1. orthorhombic thallium calcium bromide (TlCaBr3) (Cmcm): r²SCAN's harmonic phonons zero-point renormalization of the band gap at fixed lattice parameters (r2SCAN phonons) -202 meV, vibrational correction to Eg at 300 K and fixed lattice constants from r2SCAN lattice dynamics -508 meV
2. diaspore (aluminium oxyhydroxide): DFT (r2SCAN) mass density 3.38 g/cm^3, formation energy ΔEcp relative to the most competing phases -21 meV per atom, crystal binding energy relative to isolated atoms 5.40 eV atom⁻¹; vs measured: density 3.44 g/cm³ (diaspore, printed as specific gravity)
3. triclinic Mg3Ga2Se6 (magnesium gallium selenide) (P1): G0W0 with spin-orbit coupling calculated bandgap energy 3.25 eV
4. tetragonal TiNi2Rh intermetallic (P4/mmm): DFT (r2SCAN) mean atomic volume 12.3 Å³ per atom
5. LiPdAl2 (Fm-3m), (331) surface: DFT-PBEsol surface energy σ 1.30 J/m2
6. orthorhombic Sc11Ga20TcO48 (scandium gallium technetium oxide) (F222): DFT (r2SCAN) mean atomic volume 10.7 Å³ per atom
7. γ-cobalt metavanadate: r²SCAN+U mean atomic volume 11.1 Å³ per atom; vs measured: volume 11.04 Å³/atom (diffraction)
8. tetragonal LaIr2Si2 (lanthanum iridium silicide) (I4/mmm): DFT (r2SCAN) mean atomic volume 17.6 Å³ per atom; vs measured: volume 17.18 Å³/atom (diffraction)